Computed values

r²SCAN+D3(BJ) gives Ca<sub>2</sub>ZnSnN (P4/mmm, tetragonal) a formation energy of -0.69 eV/atom. LDA predicts that Pb2Zn2Se3Te (R3m) has a volume of 29.5 Å³ per atom. PBEsol predicts that Pb<sub>3</sub>Sn<sub>2</sub>Se<sub>2</sub>Te<sub>3</sub> (R3m, rhombohedral) (remark: doubtful: the gap is so narrow that the bands may be crossed or inverted) has a calculated direct band gap of 0.122 eV. PBEsol predicts that LuCuO<sub>2</sub> (P6<sub>3</sub>/mmc, hexagonal) has a Δn (n<sub>e</sub> − n<sub>o</sub>) of -0.155. DSH gives LaFBr2 (P63/mmc) (+0.75% uniaxial strain along [11-20]) (remark: doubtful: the result may owe much to the strain of another method's geometry) a calculated bandgap of 6.44 eV. SevenNet-0 (machine-learned potential) predicts that TiGe2O6 (P-31m) has a modulus of rigidity (Hill average) of 109.8 GPa, a Young's modulus (Voigt–Reuss–Hill average) of 278.6 GPa, an elastic stiffness coefficient c<sub>11</sub> of 358.6 GPa, an elastic stiffness coefficient c<sub>12</sub> of 154.0 GPa, an elastic stiffness coefficient c<sub>13</sub> of 124.4 GPa and an elastic stiffness coefficient c<sub>33</sub> of 295.3 GPa. HISS gives ordered Ba<sub>0.5</sub>Sr<sub>0.5</sub>Mg<sub>2</sub>InGa (Amm2, orthorhombic) a density of states N(E) averaged over approximately E<sub>F</sub> ± 0.2 eV of 0.440 states/eV per atom. PET-OMAD-S (machine-learned potential) predicts that Nb3Au (P4/mmm) has a modulus of rigidity (Hill average) of 44.95 GPa, a Young's modulus (Voigt–Reuss–Hill average) of 123.9 GPa, an elastic stiffness coefficient c<sub>11</sub> of 218.3 GPa, an elastic stiffness coefficient c<sub>12</sub> of 160.5 GPa, an elastic stiffness coefficient c<sub>13</sub> of 132.4 GPa and an elastic stiffness coefficient c<sub>33</sub> of 235.1 GPa. TM predicts that Sn3PtS6Se2 (P3m1) has a m<sub>h</sub>* (harmonic average over directions) of 1.650 m_e. HSE06+D3(BJ) predicts that VWS₃Se (P3m1, trigonal) (remark: without LO-TO splitting) has an ω<sub>max</sub>(Γ) of 469 cm^-1. HISS gives MgLaCu<sub>2</sub> (P6<sub>3</sub>/mmc, hexagonal) a calculated bandgap of 0.00 eV. r2SCAN gives Cd<sub>4</sub>O<sub>3</sub>S (I-42m, tetragonal) (at 12 GPa) (remark: doubtful) a mean electronic dielectric constant ε<sub>∞</sub> of 6.326 and an orientationally averaged refractive index in the long-wavelength limit of 2.515. LDA gives TiCoAl (I4mm, tetragonal) an elastic stiffness coefficient c<sub>13</sub> of 135.8 GPa, an elastic stiffness coefficient c<sub>33</sub> of 207.9 GPa, an elastic stiffness coefficient c<sub>44</sub> of 100.5 GPa, a Poisson's ratio from the Hill-averaged bulk and shear moduli of 0.297, a polycrystalline longitudinal sound velocity of 6.823 km/s and a transverse sound velocity v<sub>t</sub> of the polycrystalline aggregate of 3.668 km/s. r2SCAN gives chalcopyrite ZnSiAs<sub>2</sub> (I-42d, tetragonal) a density ρ of 4.706 g/cm^3, a mean nearest-neighbour distance of 2.387 angstrom, an a of 5.606 angstrom, a cell length c of 10.93 angstrom and an average distance d<sub>avg</sub> from As to the 4 nearest atoms of 2.408 angstrom. In experiments on it, the density is 4.7 g/cm³ (chalcopyrite) and a = 5.606, c = 10.886 Å (experimental value quoted from earlier work). optB88-vdW gives PdAuNiSn<sub>2</sub> (P3m1, trigonal) (+1% biaxial strain in the (10-10) plane, other dimensions held) a density of states N(E) averaged over approximately E<sub>F</sub> ± 0.2 eV of 0.411 states/eV per atom, an E(ε) − E(0) of 2.591 meV per atom and a mean in-plane stress σ<sub>∥</sub> (positive = tensile) of 2.126 GPa. AM05 predicts that NiAs-type ScTe (P6<sub>3</sub>/mmc, hexagonal) (remark: doubtful) has an average electron speed at the Fermi level of 2.961 10⁵ m/s. mBEEF gives CsBrF<sub>6</sub> (R-3m, rhombohedral) a formation energy of -1.65 eV/atom. PET-OMAD-S (machine-learned potential) predicts that ordered Ge<sub>0.2</sub>Si<sub>0.8</sub>C (I-4m2, tetragonal) (remark: without LO-TO splitting) has an ω<sub>max</sub>(Γ) of 894 cm^-1. PBEsol+D3(BJ) gives rhombohedral LaAlO<sub>3</sub> (R-3c, rhombohedral) (-1.5% biaxial strain in the (0001) plane) a volume of 10.4 Å³ per atom. Measurements on unstrained LaAlO3 (R-3c) find a volume of 11.05 Å³/atom (diffraction). r2SCAN predicts that SrTaP<sub>2</sub>O<sub>8</sub> (C2/m, monoclinic) has a density of states N(E) averaged over approximately E<sub>F</sub> ± 0.4 eV of 0.316 states/eV per atom. evGW0@r²SCAN gives wurtzite SiC a calculated direct band gap of 5.256 eV. As measured, SiC (3C, F-43m) has a smallest direct gap of 6.0 eV (298 K). PBEsol gives Cd<sub>3</sub>Al<sub>3</sub>Sb<sub>3</sub>SO<sub>2</sub> (Cm, monoclinic) a volume of 23.5 Å³ per atom. r²SCAN+D3(BJ)-ATM predicts that Cs2AgGaF6 (Fm-3m) has a volume of 16.8 Å³ per atom. r²SCAN+D3(BJ) predicts that PdO<sub>2</sub> (P6<sub>3</sub>mc, hexagonal) (+1% biaxial strain in the (0001) plane) has a lowest zone-center optical phonon frequency (negative if imaginary) of 43.40 cm^-1, an average κ<sub>L</sub> at room temperature of 188.6 W/m·K, a κ<sub>L</sub> (⊥ c, 300 K) of 280.6 W/m·K, a c-axis lattice thermal conductivity at room temperature of 4.454 W/m·K and an average lattice thermal conductivity of the isotopically pure crystal at room temperature of 229.7 W/m·K. WC predicts that Ti3Ir2CuGa2Al (Amm2) has a density of states N(E) averaged over approximately E<sub>F</sub> ± 0.2 eV of 0.439 states/eV per atom. rev-vdW-DF2 predicts that GaS (P63/mmc) has a volume of 18.4 Å³ per atom. r2SCAN gives ordered ZnSe<sub>0.5</sub>Te<sub>0.5</sub> (R3m, rhombohedral) a formation energy of -0.68 eV/atom. vdW-DF predicts that RuNiZn<sub>2</sub> (P4/mmm, tetragonal) has a density of states N(E) averaged over approximately E<sub>F</sub> ± 0.2 eV of 1.040 states/eV per atom and an average electron speed at the Fermi level of 2.901 10⁵ m/s. N12-SX predicts that La<sub>2</sub>InGe (Fm-3m, cubic) has a calculated bandgap of 0.00 eV. PBEsol gives MgCdZn2S4 (R3m) a m<sub>e</sub>* of 0.18 m_e. HSE06 gives W<sub>2</sub>TiCuAl<sub>8</sub> (P312, trigonal) (remark: doubtful: it includes the strain energy of another functional's geometry) a formation energy of -0.10 eV/atom. SevenNet-0 (machine-learned potential) gives NbCo<sub>2</sub>Cu (Fm-3m, cubic) an elastic stiffness coefficient c<sub>11</sub> of 195.9 GPa, an elastic stiffness coefficient c<sub>12</sub> of 202.7 GPa and an elastic stiffness coefficient c<sub>44</sub> of 40.01 GPa.